Formula & Space group & System & Theory & Remark & Result & observed \\
\hline
Y5Ir2Pb & Fmmm & neutral Ir vacancy (site 2 of 2), 32 atoms/cell & HISS & - & electronic DOS in a window of about ±0.4 eV centered on the Fermi energy 0.722 states/eV per atom & - \\
Al2PAs & R-3m & neutral As antisite on the Al site (next to 6 As), pure-element reservoirs, 32-atom supercell & LDA & - & formation energy 0.89 eV & - \\
Hf2Co3Ge & - & (10-10) film, thickness ≈ 9 Å, indices referred to the ordered cell & HISS & - & computed band-gap energy 0.00 eV & - \\
GaAl2B2P3N2 & Imm2 & - & PET-MAD-S 1.6 (machine-learned potential) & - & maximum zone-centre phonon frequency ω_max of the modelled cell 831.4 1/cm & - \\
GeSi2 & P2/m & Sn-for-Si substitution (next to 2 Ge and 2 Si), 1 of 16 replaced & r²SCAN & - & ΔE_sub 0.64 eV & - \\
CsRbHgSn & Amm2 & neutral Cs vacancy, pure-element reservoirs, 32-atom supercell & MACE-MPA-0 (machine-learned potential) & - & formation energy 0.61 eV & - \\
CaIr4Si2 & P42/mnm & - & r²SCAN & - & electronic DOS in a window of about ±0.4 eV centered on the Fermi energy 0.599 states/eV per atom & - \\
CrGa2Sb2(010) surface & Ibam & t_film = 17.5 Å & PBEsol+DMFT & - & max. long-lived d moment (PM state) 2.234 μ_B; largest instantaneous d-electron local moment 2.803 μ_B & - \\
Ca2AgSi3 & Fmmm & As-for-Si substitution (site 2 of 2), 1 of 12 replaced & HSE06 & - & ΔE_sub -0.28 eV & - \\
Na2AgAsS4 & I-4 & (100) surface, 10.5 Å film & PBEsol & - & E_vac − E_VBM 5.55 eV & - \\
Ca4Bi2O & I4/mmm & - & r²SCAN & - & a-axis length 4.743 Å; lattice parameter c 16.52 Å; ρ 5.309 g/cm^3; mean NN distance 2.714 Å; average distance between Bi and its 9 nearest neighbours 3.335 Å & a = 4.719 Å \\
TiMnSb(11-20) surface & P63/mmc & t_film = 9.0 Å & PBEsol & doubtful & surface energy σ 1.06 J/m2 & - \\
VWSi4 & P4/mmm & (110) surface, 9.0 Å film & PBEsol & - & computed band-gap energy 0.00 eV & - \\
ScSbSe & P4/nmm & (110) surface, 8.0 Å film & HSE06 & - & electronic DOS in a window of about ±0.2 eV centered on the Fermi energy 0.348 states/eV per atom & - \\
Nb3Au(110) surface & P4/mmm & t_film = 7.1 Å & r²SCAN & - & surface energy σ 2.03 J/m2 & - \\
Cs2UO4(100) surface & I4/mmm & t_film = 8.7 Å & HSE06 & - & computed lowest direct bandgap 3.439 eV & - \\